[PET-OMat-S (machine-learned potential)] zinc-blende GaBi [F-43m]: volume = 33.9 Å³ per atom
[r²SCAN] Hf8C3N3 [No. 12], C2/m order with 33% unlike pairs: volume = 13.6 Å³ per atom
[SevenNet-0 (machine-learned potential)] V2CrFe [P4/mmm]: volume = 11.9 Å³ per atom
[rev-vdW-DF2] WReSTe3 [No. 156]: volume = 23.5 Å³ per atom
[PBE] TiVO3 [No. 161], -1.6% biaxial strain in the (11-20) plane: volume = 10.2 Å³ per atom
[MACE-MPA-0 (machine-learned potential)] MnPdCo2 [No. 99]: volume = 12.8 Å³ per atom
[PBEsol] CoPt3Ni4Si8 [No. 8], -1.5% uniaxial strain along [001]: volume = 12.9 Å³ per atom
[r²SCAN] CsCuBr3 [No. 20], -0.5% biaxial strain in the (010) plane: volume = 31.2 Å³ per atom [experiment: unstrained CsCuBr3 (C2221): volume = 30.98 Å³/atom (diffraction)]
[r²SCAN] YScIn2N4 [Pm]: volume = 12.9 Å³ per atom
[PBEsol] GaAl5N6 [No. 156]: volume = 10.6 Å³ per atom
[SevenNet-0 (machine-learned potential)] ordered Ge0.25Si0.75O2 [No. 12]: volume = 8.4 Å³ per atom
[PBEsol] LaYCu2Sb4 [P4mm]: volume = 23.0 Å³ per atom
[PBEsol] Zn6GaAl3O12 [No. 8], -1% biaxial strain in the (001) plane: volume = 10.6 Å³ per atom
[PBEsol] RuNiAl4 [No. 166], +3% biaxial strain in the (10-10) plane: volume = 16.2 Å³ per atom
[PBEsol] B20 NiSi, +1.2% biaxial strain in the (001) plane: volume = 11.2 Å³ per atom [experiment: unstrained NiSi (Pnma): volume = 12.09 Å³/atom (diffraction)]
[PBE+D3] InGaAsSb [No. 25], +2.4% biaxial strain in the (100) plane: volume = 30.1 Å³ per atom